Computed values

hybrid DFT (HSE06) run on monoclinic Ba3In2As3P [C2], at 4 GPa (remark: without LO-TO splitting) finished: top optical phonon = 330 cm-1
PET-OMAD-S (machine-learned potential) run on tetragonal Ga2PBi [I-42d] finished: volume = 25 Å³/atom
N12-SX run on tetragonal Ni2As [P4/nmm] finished: density of states within about 0.2 eV of the Fermi level = 0.489 states/eV per atom
DFT (r2SCAN) run on MgGeO3 [R32], on the lattice of MgSiO3 finished: theoretical band gap = 5.0 eV; vs lab value: unstrained MgGeO3 (Pbca): optical gap = 5.68 eV (polycrystal, 295 K, diffuse reflectance)